At the PET-OMat-S (machine-learned potential) level, cubic ReO3 (Pm-3m) (+1.5% biaxial strain in the (110) plane, other dimensions held) (remark: without LO-TO splitting) shows a top zone-centre optical mode of 643 1/cm.
At the MACE-MPA-0 (machine-learned potential) level, aluminum niobium oxide (AlNbO4) (Pnc2, #30) (ε_biax = -0.75% in the (100) plane) (remark: without LO-TO splitting) shows a top zone-centre optical mode of 842 1/cm.
According to PBE+D3(BJ), epsilon-InSe (P-6m2, #187) (remark: without LO-TO splitting) has a top zone-centre optical mode of 225 1/cm. In experiments on InSe (P-6m2), the highest zone-centre phonon is 226 cm⁻¹ (Raman scattering).
At the DFT (LDA) level, ordered Sn0.25Si0.75C (P-43m, #215) (-3.6% strain along [111], no Poisson relaxation) (remark: without LO-TO splitting) shows a top zone-centre optical mode of 834 1/cm.
At the MACE-MPA-0 (machine-learned potential) level, tantalum molybdenum nitride (Ta2MoN3) (P-62m, #189) (remark: without LO-TO splitting) shows a top zone-centre optical mode of 437 1/cm.
According to SevenNet-0 (machine-learned potential), TaMnRuAl (F-43m) (remark: without LO-TO splitting) has a top zone-centre optical mode of 305 1/cm.
At the PET-OMat-S (machine-learned potential) level, strontium zirconium lead oxide (Sr2ZrPbO6) (P4/mmm, #123) (remark: without LO-TO splitting) shows a top zone-centre optical mode of 742 1/cm.
At the MACE-MPA-0 (machine-learned potential) level, scandium yttrium nitride (Sc2YN3) (P-3m1, #164) (remark: without LO-TO splitting) shows a top zone-centre optical mode of 626 1/cm.
According to DFT-PBE, In5BN6 (Pmm2, #25) (remark: without LO-TO splitting) has a top zone-centre optical mode of 943 1/cm.
According to PET-MAD-S 1.6 (machine-learned potential), ordered SnS1.75Se0.25 (R3m, #160) (remark: without LO-TO splitting) has a top zone-centre optical mode of 320 1/cm.
According to MACE-MPA-0 (machine-learned potential), yttrium indium nitride (YInN2) (P4/mmm, #123) (remark: without LO-TO splitting) has a top zone-centre optical mode of 431 1/cm.
According to MEAM (force field), B1 TiC (ε_biax = +2% in the (111) plane) (remark: without LO-TO splitting) has a top zone-centre optical mode of 696 1/cm.